Calculated properties

compound  space group  functional  remark  E_form [eV/atom]  lab value
LaRuSi3  I4mm  mBEEF  -  -0.66  -
TiCoPtGa  I-4m2  DFT (LDA)  -  -0.72  -
SrAu2Ga  R-3m  DFT-PBEsol  -  -0.56  -
NbCo2Pt  Fm-3m  optB88-vdW  -  -0.19  -
HfZrN2  P-3m1  SevenNet-0 (machine-learned potential)  -  -1.72  -
Ba2Sr2AsSe2I  P2/m  PET-OMat-S+D3(BJ) (machine-learned potential)  -  -1.76  -
Ag2ZnSiTe4  I-42m  DFT-HSE06  -  -0.26  -
MgHg2ZnTe4  I-42m  DFT-r2SCAN  -  -0.49  -
BaSrSi  F-43m  DFT-HSE06  -  -0.36  -
RbNaAg2Se2Te4  C2  vdW-DF3-opt2  doubtful: it includes the strain energy of another functional's geometry  -0.29  -
NbZrS2Te2  Cm  r2SCAN+D3(BJ)  -  -1.14  -
Sr2InO4  I4/mmm  SevenNet-0 (machine-learned potential)  -  -2.09  -
Au2In2SnSb  R3m  DFT-PBEsol  -  -0.15  -
ScPt7  Fm-3m  MACE-MPA-0 (machine-learned potential)  -  -0.53  -
LiAuF4  I4/mcm  DFT (LDA)  -  -1.92  -
Sn3Sb2Se6  P-31m  DFT-PBEsol  -  -0.30  -
MgPd5  Cmmm  DFT-r2SCAN  -  -0.34  -
YNiC2  Amm2  LAK  doubtful: it includes the strain energy of another functional's geometry  -0.39  -
La2ZnO2  I4/mmm  mBEEF  -  -2.55  -
Ca2Zn2SiAs  P-6m2  PET-OMAD-S (machine-learned potential)  -  -0.58  -
NbNiAg  P63/mmc  RPA@r2SCAN  -  0.10  -
InAl5As3Sb3  P3m1  DFT (LDA)  doubtful: it includes the strain energy of another functional's geometry  -0.23  -
rhombohedral LaCoO3  -  mBEEF  doubtful: it includes the strain energy of another functional's geometry  -2.62  formation enthalpy -1232 kJ/mol, or -2.554 eV/atom (powder, 298.15 K, acid solution calorimetry)
In2Ga5AlAs8  P3m1  optB88-vdW  doubtful: it includes the strain energy of another functional's geometry  -0.29  -